Hf2V3Mn (R-3m) was studied in optPBE-vdW, where its atomic volume equals 15.7 A^3/atom.

RbBaHgAs (F-43m) was studied in PET-OMAD-S (machine-learned potential), where its atomic volume equals 32.3 A^3/atom.

Ir2SnPb3 (Pn-3m) (shear strain of +1.5% between the [001] and [110] directions) was studied in DFT-HSE06, where its calculated band gap equals 0.00 eV.

antimony selenide iodide (P6_3mc) was studied in PET-OMat-S+D3(BJ) (machine-learned potential), where its atomic volume equals 31.9 A^3/atom. As measured, SbSeI (Pnma) has a volume of 31.15 Å³/atom (diffraction).